DFT results

We ran r2SCAN meta-GGA on orthorhombic Na₂Ga₂GeS₆ in Fdd2, No. 43 and found that its volume is 23.7 Å³ per atom. When it is measured, the volume is 23.31 Å³/atom (293 K, diffraction).